First-principles data

Within SevenNet-0 (machine-learned potential), Sn8S2Se3Te3 in Pmm2 is found to have a formation energy of -0.36 eV/atom.
Within GFN1-xTB (tight binding), Ge5Si9 in R3m (ε_biax = -0.5% in the (10-10) plane) (remark: doubtful: the gap is so narrow that the bands may be inverted) is found to have an electron effective mass of 0.33 m_e.
ZrSiGe2O8 in P-1 was studied in r2SCAN (remark: doubtful: it includes the strain energy of another functional's geometry), where its formation energy equals -2.47 eV/atom.
Within LDA, ZrNa4CO6 in C2 is found to have an electron effective mass of 0.58 m_e.
Ir3Pa in Pm-3m (ε_biax = +2.4% in the (001) plane) was studied in PBEsol, where its density of states within about 0.2 eV of the Fermi level equals 0.497 states/eV per atom, its mean Fermi velocity equals 6.011 10⁵ m/s, its energy relative to the unstrained cell equals 25.70 meV/atom and its mean in-plane stress, positive in tension equals 9.995 GPa.
Within rVV10, ReTaS4 in P-6m2 is found to have a volume of 19.2 Å³/atom.
Within LDA, SnPbS2 in R-3m is found to have a bulk modulus of 64 GPa.
chromium antimonate in Cmcm was studied in PBEsol (remark: not the ground state), where its formation energy equals -1.47 eV/atom.
As measured, InN (wurtzite, P63mc) has a bulk modulus of 140 GPa (300 K, adiabatic, derived from measured elastic constants). Within LDA, indium nitride in P63/mmc is found to have a bulk modulus of 169 GPa.
Within MACE-MPA-0 (machine-learned potential), a nanosheet of boron nitride (+1.5% equibiaxial in-plane strain) (remark: without LO-TO splitting) is found to have a highest zone-center phonon of 716 cm-1.
Within SevenNet-l3i5 (machine-learned potential), AlGaY2N4 in P3m1 is found to have a bulk modulus of 131 GPa.
Within PBE+D3(BJ), niobium pentafluoride in I4/m is found to have a lowest optical phonon at the zone centre (negative if imaginary) of -124.3 cm⁻¹, a mean electronic relative permittivity of 2.359, a long-wavelength refractive index (mean over directions) of 1.536 and a birefringence (extraordinary less ordinary index) of 0.001.
NaCdC12 in P6/mmm was studied in GFN1-xTB (tight binding), where its elastic constant C33 equals 29.83 GPa and its elastic constant C44 equals 2.02 GPa.
Within PET-OMat-S (machine-learned potential), Hf4CN3 in Pm-3m is found to have a longitudinal speed of sound in a polycrystal of 5.880 km/s, a transverse speed of sound in a polycrystal of 3.435 km/s and an elastic Debye temperature of 497.1 K.
Within PBEsol, NbHfN2 in Pmmn is found to have a density of states within about 0.2 eV of the Fermi level of 0.301 states/eV per atom.
potassium arsenite in Pbcm (ε_biax = +2% in the (100) plane) was studied in PBE0@PBE, where its computed band gap equals 5.85 eV.
Within PBEsol, silver plumbite in C2/c is found to have a computed smallest direct gap of 1.495 eV.
Within PBE0, Zn3SSe2 in I-4m2 is found to have a computed smallest direct gap of 3.408 eV.
Within PET-OMAD-S (machine-learned potential), Ru3TaTi2 in P4/mmm is found to have an elastic constant C44 of 89.87 GPa, a Poisson's ratio (Hill average) of 0.320, a longitudinal speed of sound in a polycrystal of 5.546 km/s, a transverse speed of sound in a polycrystal of 2.852 km/s and an elastic Debye temperature of 389.2 K.
Within PET-OMat-S (machine-learned potential), Pd3Pt3GeSi2 in P-62m is found to have a bulk modulus of 180 GPa.
Within PBE, TiSi2O6 in C222 is found to have a formation energy of -2.87 eV/atom.
Experimentally, Co (Fm-3m) has a volume of 11.13 Å³/atom (291 K, diffraction). β-cobalt was studied in PBEsol, where its volume equals 10.5 Å³/atom.
Within PBE, KMnO2 in I-4 (on the lattice of KCoO2) is found to have a mean distance to the nearest neighbour of 2.081 Å and a mean distance from the Mn site to its 4 nearest neighbours of 1.869 Å.
Within PBEsol, ZnCdSn2O4 in P4/mmm is found to have a density of states within about 0.2 eV of the Fermi level of 0.177 states/eV per atom, a shear modulus (Hill average) of 34.87 GPa, a Young's modulus (Hill average) of 95.71 GPa, an elastic constant C11 of 181.1 GPa, an elastic constant C12 of 94.45 GPa and an elastic constant C13 of 96.13 GPa.